Simulation summary

Compound & Space group & Case & Theory & Remark & Result & experimental value \\
\hline
Ba2 Ga1 Hg3 & Pmm2 & - & r2SCAN meta-GGA & - & lowest zone-center optical phonon frequency (negative if imaginary) 39.82 cm^-1 & - \\
N1 Zr2 & P4$_{2}$/mnm & - & r2SCAN meta-GGA & - & c-axis resistivity scaling figure of merit (ρ$_{0λ}$) 8.626 10⁻¹⁶ Ω m² & - \\
Cd3 Hg2 S5 & R3m & uniaxial strain ε = -1% along [0001] & HSE06 hybrid DFT & without LO-TO splitting & maximum zone-center phonon frequency (no LO-TO splitting) 296 cm^-1 & - \\
Mo1 O8 V2 & Cmm2 & uniaxial strain ε = +1% along [100] & MACE-MPA-0 (machine-learned potential) & - & atomic volume 14.1 Å^3/atom & unstrained Mo1 O8 V2 (Cmm2): volume 13.18 Å³/atom (diffraction) \\
Cd2 Ge1 P4 Sn1 & I-4 & +3.6% (100) biaxial strain, out-of-plane dimension fixed & HSE06 hybrid DFT & - & computed direct gap E$_{g}$,dir 0.974 eV; strain energy 27.73 meV/atom; average of the two in-plane principal stresses (tension taken as positive) 4.763 GPa & - \\
Al1 In1 Mn2 & P4/mmm & - & HSE06 hybrid DFT & - & total magnetic moment per atom 2.08 μ_B/atom & - \\
Ge3 S2 Se2 Sn1 & Cmmm & - & PET-MAD-S 1.6 (machine-learned potential) & without LO-TO splitting & maximum zone-center phonon frequency (no LO-TO splitting) 210 cm^-1 & - \\
Si5 Sn1 & Imm2 & - & DFT (PBEsol) & - & d$_{max}$ from Sn to its first coordination shell 2.590 Å & - \\
Fe1 Pt1 & P4/nmm & - & HSE06 hybrid DFT & doubtful: it relaxed to a cell whose proportions differ from the given one's by over 8% & average DOS within approximately ±0.2 eV of the Fermi level 0.299 states/eV per atom; spin polarization near the Fermi level -21.84 %; largest local magnetic moment (spin contribution) 3.413 μ_B & Fe1 Pt1 (P4/mmm): ordered moment 2.8 μB (for Fe) \\
Cd2 In1 N1 & R-3m & - & DFT (PBEsol) & - & product of resistivity and electron mean free path in the ab plane 13.61 10⁻¹⁶ Ω m²; Poisson's ratio ν$_{H}$ in the Hill approximation 0.322; longitudinal wave velocity of the polycrystalline aggregate 3.545 km/s; polycrystalline shear wave velocity 1.817 km/s; θ$_{D}$ from elastic constants 230.2 K & - \\
Ge1 O6 Si1 Sn1 & P312 & under biaxial strain of -3% in the (0001) plane & r2SCAN meta-GGA & - & computed direct gap E$_{g}$,dir 3.895 eV & - \\
V4 W1 Zr1 & F-43m & - & DFT (PBEsol) & - & lowest zone-center optical phonon frequency (negative if imaginary) 148.5 cm^-1 & - \\
Cu6Zn2N & Fm-3m & - & DFT (PBEsol) & - & E$_{form}$ 0.13 eV atom⁻¹ & - \\
Mn1 Pd1 Si2 Sr1 & F222 & - & HSE06 hybrid DFT & - & average DOS within approximately ±0.4 eV of the Fermi level 0.341 states/eV per atom; spin polarization near the Fermi level 14.28 %; largest local magnetic moment (spin contribution) 4.181 μ_B & - \\
In4Si3GeO14 & P1 & - & optB88-vdW & doubtful: it includes the strain energy of another functional's geometry & E$_{form}$ -2.30 eV atom⁻¹ & - \\
Au4 Sc1 & I4/m & - & r2SCAN meta-GGA & - & average DOS within approximately ±0.4 eV of the Fermi level 0.265 states/eV per atom; highest zone-center phonon frequency of the computed cell 222.7 cm^-1 & - \\
CoC2N2S2 & C2/m & - & r²SCAN+rVV10+SOC & - & total magnetic moment per atom 0.43 μ_B/atom & - \\
Ba1 N1 Nd3 & Pm-3m & - & DFT (PBEsol) & - & atomic volume 25.5 Å^3/atom & - \\
In4 P3 Sb1 & Pm-3m & - & HISS & - & computed band gap 0.00 eV & - \\
C1 N1 V1 W3 & Imm2 & - & MACE-MPA-0 (machine-learned potential) & - & Voigt–Reuss–Hill shear modulus 92.28 GPa; VRH Young's modulus 250.3 GPa; Poisson's ratio ν$_{H}$ in the Hill approximation 0.356; longitudinal wave velocity of the polycrystalline aggregate 5.354 km/s; polycrystalline shear wave velocity 2.532 km/s; θ$_{D}$ from elastic constants 369.6 K & - \\
La2Ti2O7 & C2/m & - & PET-OMAD-S (machine-learned potential) & doubtful: it relaxed to a cell whose proportions differ from the given one's by over 8% & incompressibility 94 GPa & - \\
Cd4 Hg2 S1 Se2 Te3 & C2 & - & Stillinger-Weber (force field) & - & Voigt–Reuss–Hill shear modulus 21.94 GPa; VRH Young's modulus 57.19 GPa; highest zone-center phonon frequency of the computed cell 330.2 cm^-1; Cd$_{2}$HgSeTe$_{2}$–Cd$_{2}$HgSeS$_{2}$ mixing energy (Imm2 endmembers as reference) 13.46 meV/atom; Poisson's ratio ν$_{H}$ in the Hill approximation 0.304; longitudinal wave velocity of the polycrystalline aggregate 3.458 km/s & - \\
Ga2 N1 P1 & R3m & - & r2SCAN meta-GGA & - & atomic volume 15.6 Å^3/atom & - \\
C1 Si1 Sn1 & P-3m1 & +3% [1-100] uniaxial strain, lateral dimensions fixed & SevenNet-0 (machine-learned potential) & - & lowest zone-center optical phonon frequency (negative if imaginary) 53.00 cm^-1 & - \\
Ge4 S1 Te3 & C2/m & - & DFT (PBEsol) & - & atomic volume 23.9 Å^3/atom & - \\
Ag1 F6 Ga1 Sn1 & P312 & at p = 5 GPa & DFT (PBEsol) & - & atomic volume 14.0 Å^3/atom & - \\
La1 Zn4 & I4/mmm & - & DFT-LDA & - & average DOS within approximately ±0.2 eV of the Fermi level 0.341 states/eV per atom & - \\
P2 Ru3 & P-3m1 & - & DFT (PBEsol) & - & incompressibility 249 GPa & - \\
CdAl4As4Te & R3m & on the lattice of CdAl4P4Te & r2SCAN meta-GGA & - & mean nearest-neighbour (NN) spacing 2.430 Å; average distance from the As site to its 4 nearest neighbors 2.414 Å & - \\
B2 CoFe & Pm-3m & under biaxial strain of -1% in the (111) plane & r2SCAN meta-GGA & - & total magnetic moment per atom 2.40 μ_B/atom & unstrained CoFe (CuZn type, Pm-3m): saturation moment per atom 2.35 μB (0 K, ordered state) \\
Cd1 Cu1 O1 S1 & P4/nmm & under biaxial strain of -0.75% in the (100) plane & DFT (PBEsol) & - & average DOS within approximately ±0.2 eV of the Fermi level 0.315 states/eV per atom; strain energy 0.553 meV/atom; average of the two in-plane principal stresses (tension taken as positive) -0.811 GPa & - \\
Al1 Cs1 H2 & Cmcm & - & r2SCAN meta-GGA & - & directionally averaged hole effective mass (harmonic mean) 0.303 m₀ & - \\